DFT results

Q: What does DFT-HSE06 give for a (10-10) film of HfNbCSn (about 8 Å thick)?
A: The calculated E$_{gap}$ is 0.00 eV.

Task: estimate the DFT-HSE06 result for the (001) Ti$_3$Zn$_2$O surface in #213 (5.1 Å slab).
Answer: calculated E$_{gap}$ 0.00 eV

Q: What does DD-RSH-CAM give for calcium molybdenum oxide in #13?
A: The calculated E$_{gap}$ is 5.69 eV.
Experimentally, CaMoO4 (tetragonal scheelite, I41/a) has a band gap of 4.5 eV (single crystal, optical absorption).

Q: What does DFT-HSE06 give for the (101) Lu$_2$BiO$_2$ surface in #139 (7.2 Å slab)?
A: The calculated E$_{gap}$ is 0.00 eV.
Experimentally, bulk Lu2BiO2 (ThCr2Si2 type, I4/mmm) has a band gap of 0 eV (a metal, no gap).

Task: estimate the DFT-PBEsol result for the (100) surface of Ir2CuO6 in P42/mnm (6.7 Å film).
Answer: calculated E$_{gap}$ 0.00 eV

Task: estimate the DFT-HSE06 result for the (110) surface of Ba4MgIn in P4/mmm (9.0 Å film).
Answer: calculated E$_{gap}$ 0.00 eV

Q: What does HISS give for the (11-20) YAgSe$_2$ surface in #164 (16.1 Å slab)?
A: The calculated E$_{gap}$ is 2.67 eV.

Q: What does GW (G0W0@r2SCAN) give for Bi2S2Te in R3m?
A: The calculated E$_{gap}$ is 1.22 eV.

Task: estimate the DFT-HSE06 result for KHg2AlS4 in I222.
Answer: calculated E$_{gap}$ 2.70 eV

Q: What does DFT-r2SCAN give for the (100) surface of Ta3Ge2 in P4/mbm (10.2 Å film)?
A: The calculated E$_{gap}$ is 0.00 eV.

Q: What does DFT-HSE06 give for Mg$_4$SnSe$_5$ in #44?
A: The calculated E$_{gap}$ is 1.77 eV.

Q: What does DFT-HSE06 give for silver(I) sulfite in #14?
A: The calculated E$_{gap}$ is 3.76 eV.
As measured, it has an optical gap of 3.31 eV (powder, UV-vis diffuse reflectance).

Q: What does HSE12s give for BaInTaO$_5$ in #15?
A: The calculated E$_{gap}$ is 4.53 eV.

Q: What does v2-sregTM give for Ca$_2$Ag$_2$Al$_3$Ga$_3$ in #5?
A: The calculated E$_{gap}$ is 0.00 eV.

Q: What does DFT-HSE06 give for the (111) cubic cerium(IV) oxide surface (12.5 Å slab)?
A: The calculated E$_{gap}$ is 3.57 eV.
Experimentally, bulk CeO2 (fluorite, Fm-3m) has a band gap of 3.23 eV (diffuse reflectance).

Q: What does DFT (LDA) give for the (100) SrFeRhAs$_2$ surface in #119 (7.9 Å slab)?
A: The calculated E$_{gap}$ is 0.00 eV.

Task: estimate the HSE06+D3(BJ) result for InBi$_2$Te$_4$ in #166.
Answer: calculated E$_{gap}$ 0.00 eV

Q: What does rev-vdW-DF2 give for the (11-20) LiSnBr$_3$ surface in #161 (14.4 Å slab)?
A: The calculated E$_{gap}$ is 2.67 eV.

Task: estimate the DFT-PBEsol result for the (0001) Sc$_2$Ni$_6$Si surface in #164 (10.6 Å slab).
Answer: calculated E$_{gap}$ 0.00 eV

Task: estimate the HISS result for the (100) MgAg$_2$GeSe$_4$ surface in #82 (5.9 Å slab).
Answer: calculated E$_{gap}$ 2.95 eV

Q: What does HISS+SOC give for the (11-20) surface of SrIn2SnO6 in R-3 (11.1 Å film)?
A: The calculated E$_{gap}$ is 4.07 eV.

Q: What does DFT-HSE06 give for the (001) surface of MnNiGe in Pnma (7.0 Å film)?
A: The calculated E$_{gap}$ is 0.00 eV.

Task: estimate the DFT-HSE06 result for HfPt6Al in P4/mmm.
Answer: calculated E$_{gap}$ 0.00 eV

Q: What does DFT (LDA) give for a (110) film of MnNi2Al3 (about 8 Å thick, with Ga for the outermost Al)?
A: The calculated E$_{gap}$ is 0.00 eV.